DFT results

NbNiAs$_2$ (space group Pnma) by DFT-r2SCAN → volume 15 Å³/atom [experiment: volume 15.42 Å³/atom (diffraction)]
wakefieldite (YVO$_4$) by DFT-r2SCAN → ρ 4.24 g/cc, energy above the convex hull of competing phases -200 meV per atom, cohesive energy 6.65 eV/atom [experiment: density 4.25 g/cm³ (zircon, calculated from X-ray cell)]
Li$_3$Cr$_3$Te$_4$I$_4$ (space group R3m) by DFT-r2SCAN → formation energy per atom -0.7 eV/atom
Na$_2$Si$_5$B$_{50}$O$_{18}$ (space group P1) by r2SCAN+rVV10 → calculated direct gap E$_g$^dir 0.80 eV
rock-salt SnS by r2SCAN+rVV10 → magnetization M 0.0 μB per atom
HgCl2 (space group Cmc21) by r2SCAN+rVV10 → magnetization M 0.0 μB per atom
ReP$_3$ (space group Pnma) by DFT-r2SCAN → ρ 7.47 g/cc, energy above the convex hull of competing phases 13 meV per atom, cohesive energy 4.84 eV/atom [experiment: ReP3 (phase not stated): density 7.3 g/cm³ (pycnometer)]
RbCrO$_2$ (space group P6$_3$/mmc) by DFT-HSE06 → redshift of the HSE06 gap E$_g$ upon FM alignment of the moments 0.44 eV, HSE06 band gap E$_g$ for ferromagnetic ordering 3.85 eV
double perovskite La$_2$MnFeO$_6$ (space group P2$_1$/c) by r2SCAN+U → energy above the convex hull of competing phases 21 meV per atom
Ruddlesden-Popper Sr$_2$TiO$_4$ by r2SCANh → calculated energy band gap 3.3 eV [experiment: band gap 3.52 eV (powder, 295 K, diffuse reflectance)]
Lu$_3$ScO$_6$ (space group R$\bar{3}$) by DFT-PBEsol → magnetization M 0.0 μB per atom
Nb$_2$Co$_2$GaSb (space group P$\bar{4}$m2) by DFT-HSE06 → calculated energy band gap 0.7 eV